DFT results

compound & space group & system & method & remark & result & experiment \\
\hline
RbMg4P2Bi & P4/mmm & - & vdW-DF-C09 & - & calculated smallest direct gap 0.827 eV & - \\
Ba2SeH2 & P-3m1 & - & GGA-PBEsol & - & lowest optical phonon at the zone centre (negative if imaginary) 71.90 cm⁻¹; mean electronic relative permittivity 4.618; long-wavelength refractive index (mean over directions) 2.149; birefringence (extraordinary less ordinary index) -0.005 & - \\
InGa2N2As & P3m1 & +2.4% biaxial strain in the (10-10) plane & LDA & - & density of states within about 0.2 eV of the Fermi level 0.107 states/eV per atom & - \\
Mo2TiSi3 & Amm2 & -1.5% axial strain in the [010] direction & r²SCAN & - & lattice constant a 4.560 Å; lattice constant b 4.502 Å; lattice constant c 8.227 Å; density 6.371 g/cm³; mean distance to the nearest neighbour 2.605 Å; shortest distance from Mo to its first shell of neighbours 2.557 Å & - \\
3R-ZrCl2 & - & - & HSE06+D3 & - & volume 22 Å³/atom & volume = 21.33 Å³/atom (diffraction) \\
Al2ZnGeO6 & R3 & - & HISS+SOC & - & calculated band gap 7.0 eV & - \\
La2AgGa3 & Cm & - & HSE & - & volume 23 Å³/atom & - \\
CdSe & Pmmn & - & PET-OMat-S (machine-learned potential) & - & volume 33 Å³/atom & CdSe (P63mc): volume = 28.05 Å³/atom (diffraction) \\
InGaAl2Sb4 & P-4m2 & 1 GPa & r²SCAN & - & lattice constant a 4.402 Å; lattice constant c 12.45 Å; density 4.996 g/cm³; mean distance to the nearest neighbour 2.678 Å; shortest distance from Ga to its first shell of neighbours 2.664 Å; longest distance from Ga to its first shell of neighbours 2.664 Å & - \\
Pb5Se4Te & R3m & using the Hg5Se4Te cell parameters & HSE & - & calculated band gap 0.3 eV & - \\
Rb2LuBiS4 & P2/m & 4 GPa & PET-OMat-S (machine-learned potential) & without LO-TO splitting & top optical phonon 280 cm-1 & - \\
BaPb2V6O18 & C2 & - & PET-OMAD-S+D3(BJ) (machine-learned potential) & without LO-TO splitting & top optical phonon 962 cm-1 & - \\
B3As2Sb & Imm2 & - & TM & - & volume 15 Å³/atom & - \\
Sc2BiAsO6 & R3m & - & MACE-MPA-0 (machine-learned potential) & - & lowest optical phonon at the zone centre (negative if imaginary) 37.46 cm⁻¹ & - \\
MgZn3S2Te2 & R3m & - & r²SCAN & without LO-TO splitting & top optical phonon 331 cm-1 & - \\
Nb2OsNiSn2 & I-42d & - & GGA-PBEsol & - & lowest optical phonon at the zone centre (negative if imaginary) 94.10 cm⁻¹ & - \\
ScRhPt2 & P4/mmm & using the ScRhAu2 cell parameters & r²SCAN & - & calculated band gap 0.0 eV & - \\
K2ScSbTe3S & Pm & - & r²SCAN & doubtful & mean electron mass 0.37 m_e & - \\
Sc7InO12 & Pm & - & r²SCAN & - & lattice constant a 5.607 Å; lattice constant b 3.061 Å; lattice constant c 12.28 Å; density 4.896 g/cm³; mean distance to the nearest neighbour 2.100 Å; β of the conventional cell 90.13 ° & - \\
LiTl2GaF6 & P-3m1 & - & HSE & - & calculated smallest direct gap 6.065 eV & - \\
Hf4AgZn & P4/mmm & - & MACE-MPA-0 (machine-learned potential) & without LO-TO splitting & top optical phonon 149 cm-1 & - \\
Be2STe & I-42d & +2.4% (001) biaxial strain & GGA-PBEsol & - & energy relative to the unstrained cell 7.941 meV/atom; mean in-plane stress, positive in tension 2.895 GPa & - \\
Zr2GaN & Cm & - & r²SCAN & - & calculated band gap 0.0 eV & - \\
RbAgSiF6 & P312 & - & GGA-PBEsol & - & elastic constant C33 22.70 GPa; elastic constant C44 9.86 GPa; Poisson's ratio (Hill average) 0.353; longitudinal speed of sound in a polycrystal 3.180 km/s; transverse speed of sound in a polycrystal 1.516 km/s; elastic Debye temperature 196.1 K & - \\
RuPdGe2 & P4/mmm & - & MACE-MPA-0 (machine-learned potential) & - & energy of formation -0.2 eV/atom & - \\
Al2InP3 & P6322 & -2.4% (10-10) biaxial strain & TM & - & volume 17 Å³/atom & - \\
CuNiSn & P4/nmm & - & SCAN & - & density of states within about 0.2 eV of the Fermi level 0.560 states/eV per atom & - \\
Zn4S3Te & R3m & -3% axial strain in the [0001] direction & LDA & - & energy relative to the unstrained cell 6.944 meV/atom; uniaxial stress, positive in tension -3.480 GPa & - \\
ScZrRh2 & P4/mmm & - & HSE & - & calculated band gap 0.0 eV & - \\
YAlCO & P63mc & - & GGA-PBEsol & - & birefringence (extraordinary less ordinary index) -0.389 & - \\
Mg2Zn3SSe4 & Cm & - & CAM-B3LYP & - & volume 24 Å³/atom & - \\
HfTa2S5Se & P3m1 & - & HSE06+D3(BJ) & - & volume 19 Å³/atom & - \\